First-principles data

Calculations on InAl7N8 (Pm) with DFT-LDA yield a computed band gap of 2.83 eV.
With PET-OMat-S (machine-learned potential), we obtain for RuNiSi4 (R-3m) a shear modulus (Hill average) of 31.95 GPa, a Young's modulus (Hill average) of 89.50 GPa, an elastic constant C11 of 185.2 GPa, an elastic constant C12 of 132.1 GPa, an elastic constant C13 of 124.0 GPa and an elastic constant C33 of 226.4 GPa.
Calculations on a sheet of SnScSbSe4 with GGA-PBE yield a computed band gap of 0.87 eV.
With GGA-PBE, we obtain for cubic Sr2ZnWO6 (Fm-3m) a computed smallest direct gap of 3.110 eV.
With GGA-PBEsol, we obtain for cubic SiGe3C4 (P-43m) ((111) plane strained biaxially by +3%, remaining dimensions unchanged) a static dielectric constant of 11.5.
Calculations on a 2D form of InS (uniaxial strain of -0.8% in the sheet plane, transverse to the shortest primitive vector) with GGA-PBE (remark: doubtful) yield a hole mass (harmonic mean over directions) of 3.908 m_e.
Calculations on orthorhombic Fe2SiP (Pmc21) (magnetic moments reversed on every other (001) plane) with r²SCAN yield a net magnetic moment of 0.00 μB per atom.
With r²SCAN, we obtain for tetragonal LiScO2 (P41212) a hole mass (harmonic mean over directions) of 4.850 m_e, a shear modulus (Hill average) of 20.94 GPa, a Young's modulus (Hill average) of 57.19 GPa, an elastic constant C11 of 76.71 GPa and an elastic constant C12 of 68.86 GPa.
With GGA-PBEsol, we obtain for hexagonal MnWP2 (P-6m2) (external pressure of 3 GPa) a lattice constant a of 3.186 Å, a lattice constant c of 11.80 Å, a density of 9.628 g/cm³, a mean distance to the nearest neighbour of 2.320 Å and a mean distance from the W site to its 6 nearest neighbours of 2.438 Å.
Calculations on monoclinic Ga2S3 (Cc) with r²SCAN yield a mean electron effective mass of 0.28 electron masses.
With r²SCAN, we obtain for monoclinic HfTiWSi6 (P2) a formation energy of -0.42 eV per atom.
Calculations on chalcopyrite CdGeAs2 (I-42d) (+0.75% biaxial strain in the (001) plane) with DFT-LDA (remark: without LO-TO splitting) yield a highest zone-center phonon frequency of 262 cm⁻¹. As measured, CdGeAs2 (I-42d) has a highest zone-centre phonon of 274 cm⁻¹ (at room temperature, by Raman scattering, on a slice of an ingot).